Simulation summary

CrO3 (space group Ama2), -2.4% biaxial strain in the (001) plane | PET-OMat-S+D3(BJ) (machine-learned potential) | mean atomic volume: 14 Å³/atom [expt.: unstrained CrO3 (Ama2): volume 14.71 Å³/atom (diffraction)]